Calculated properties

SrAs2O6 (P-31m) by DFT (r2SCAN) → average volume per atom 12.5 Å3/atom
WNbCN (No. 160) by DFT-PBE → density of states within about 0.2 eV of the Fermi energy 0.363 states/eV per atom, ⟨vF⟩ 6.029 10⁵ m/s
cassiterite (SnO₂), -2% axial strain in the [001] direction by DFT (LDA) → average volume per atom 11.6 Å3/atom [measured: unstrained SnO2 (P42/mnm): volume = 11.97 Å³/atom (diffraction)]
ScAlO3 (C2/c), at 4 GPa by DFT (r2SCAN) → computed band gap 4.55 eV
HfGe2SiO8 (C2) by PET-OMat-S (machine-learned potential) → softest optical mode frequency at q = 0 (negative if unstable) 50.44 cm⁻¹
PdCr2RuP4 (P-3m1) by MACE-MPA-0 (machine-learned potential) → average volume per atom 13.2 Å3/atom
ordered Rb₀.₅Li₀.₅NbO₃ (No. 155), lattice fixed to that of KLiNb₂O₆ by DFT-PBEsol → me* 0.47 mₑ
L11 NiCu (R-3m) by DFT-PBEsol → average volume per atom 10.8 Å3/atom
chalcopyrite AgGaSe₂ (No. 122), lattice fixed to that of NaGaSe₂ by DFT-PBE (remark: doubtful: the gap is so narrow that the bands may be crossed or inverted) → computed minimum direct band gap 0.030 eV [measured: unstrained AgGaSe2 (I-42d): band gap = 1.83 eV]
Na₂Ti₂Sb₂O (No. 139), biaxially strained by -1.2% in the (001) plane by DFT-PBEsol → density of states within about 0.2 eV of the Fermi energy 0.555 states/eV per atom, maximum local spin moment 0.000 μ_B
SrHfRu₂Ge₂ (No. 31), +2% axial strain in the [010] direction by LAK → density of states within about 0.4 eV of the Fermi energy 0.545 states/eV per atom
ordered Zn₂Sn₀.₅Si₀.₅O₄ (No. 82), (110)-plane biaxial strain: -1.5%, cell clamped out of plane by rigid-ion Morse (force field) → softest optical mode frequency at q = 0 (negative if unstable) 88.54 cm⁻¹
Ba₂FeNbO₆ (No. 123), P4/mmm ordered phase, 67% dissimilar pairs by DFT (r2SCAN) → net magnetic moment μ 0.50 Bohr magnetons per atom
Ga2AlAs3 (I-4m2), +3% biaxial strain in the (001) plane by DFT-PBE → a-axis length 4.188 angstrom, length of lattice vector c 16.72 angstrom, mass per unit volume 4.429 g/cm^3, average nearest-neighbor distance ⟨dNN⟩ 2.512 angstrom, shortest bond length from As to its first coordination sphere 2.507 angstrom, longest As bond length in the first coordination shell 2.522 angstrom
Sb₂SeTe₂, 2D sheet, in-plane εxx = εyy = +2% by PET-MAD-S 1.6+D3(BJ) (machine-learned potential) → strain energy 5.775 meV/atom, avg. in-plane σ2D (tension > 0) 1.451 N/m
MnSe (No. 166) by DFT (r2SCAN) (remark: doubtful: it includes the strain energy of another functional's geometry) → ΔEf -0.90 eV atom⁻¹ [measured: MnSe (Fm-3m): formation enthalpy = -154.81 kJ/mol]
SiGe3 (P-6m2) by DFT (LDA) → average volume per atom 21.2 Å3/atom
NbMo₂WSe₈ (No. 25), biaxially strained by -1.5% in the (010) plane by GFN1-xTB (tight binding) (remark: doubtful: it relaxed to a cell whose proportions differ from the given one's by over 8%) → density of states within about 0.4 eV of the Fermi energy 0.402 states/eV per atom, strain energy 4.138 meV/atom, direction-averaged in-plane stress σip (positive for tension) -2.449 GPa
PbGe₂C (No. 156) by DFT (LDA) → ΔEf 0.56 eV atom⁻¹
SrZnOsO₄ (No. 107) by MACE-MPA-0 (machine-learned potential) → average volume per atom 13.3 Å3/atom
GeGa₄Te₇ (No. 164) by rev-vdW-DF2 → ΔEf -0.16 eV atom⁻¹
CaZrRh₂In₁₀ (No. 47), -3.6% axial strain in the [001] direction by optB88-vdW → computed band gap 0.00 eV
lime (CaO), biaxially strained by +2% in the (001) plane by DFT-PBE → average volume per atom 14.6 Å3/atom [measured: unstrained CaO (Fm-3m): volume = 13.94 Å³/atom (298 K, diffraction)]
LuInTa2O8 (P2) by DFT-PBEsol → average volume per atom 12.3 Å3/atom
Pb2CdCl6 (P3m1) by DFT (LDA) → ΔEf -1.22 eV atom⁻¹
CdHg₂Te₃ (No. 5), -0.75% axial strain in the [100] direction by DFT-PBEsol → computed band gap 0.41 eV
In₂NP (No. 156) by DFT (LDA) → average volume per atom 19.8 Å3/atom
Si5C7 (Amm2), at 1 GPa by DFT (LDA) → average volume per atom 12.0 Å3/atom
Cr₂SiO₄ (No. 70), +1.5% axial strain in the [001] direction by DFT-PBE → maximum local spin moment 2.730 μ_B, strain energy 1.920 meV/atom, stress along the uniaxial loading direction (positive for tension) 3.670 GPa
rhombohedral GeTe by WC → average volume per atom 27.0 Å3/atom [measured: GeTe (Fm-3m): volume = 27.27 Å³/atom (diffraction)]
herzenbergite (SnS) by rev-vdW-DF2 → ΔEf -0.60 eV atom⁻¹ [measured: formation enthalpy = -0.52 eV/atom (herzenbergite)]
rhombohedral BaTiO3 (R3m) by rigid-ion Morse (force field) (remark: doubtful) → average volume per atom 12.8 Å3/atom [measured: volume = 12.84 Å³/atom (diffraction)]